cadmium diarsenide (CdAs<sub>2</sub>) in Pna2<sub>1</sub> (gap: HSE06, wavelength: 589, thickness: 500) was studied in r²SCAN+rVV10 with independent particles and HSE06's gap, at long wavelengths, where its long-wave refractive index by independent particles equals 3.18 and its long-wave birefringence by independent particles equals 0.094. Experiment gives CdAs2 (I4122) a size of the birefringence of 0.36 (at 1300 nm, optically positive, infrared dispersion of the refractive indices).
Ti<sub>2</sub>Ni<sub>2</sub>InSb in P-4m2 was studied in DFT-r2SCAN, where its formation energy equals -0.5 eV/atom.